Computed values

Within PBEsol, cubic NaReO₃ (space group Pm3̄m) is found to have a net transport spin polarization along the majority-spin direction of 0.0 %.

Ca4Pd3H9 (space group Immm) was studied in r2SCAN+rVV10, where its cell volume per atom equals 11.5 Å³/atom.

Within r2SCAN, KNa2BO3 (space group Pmmn) is found to have a cell volume per atom of 13.2 Å³/atom. When KNa2BO3 (Pmmn) is measured, the volume is 13.45 Å³/atom (diffraction).

Within r2SCAN, CuPtO2 (space group Pmmm) is found to have a max. atomic moment of 0.41 μB, a volume magnetization μ0M of 0.00 T, a magnitude of the spin polarization at the Fermi level of 0.0 % and an energetic preference for ferromagnetism over the lowest-lying alternative ordering of -14 meV per magnetic atom.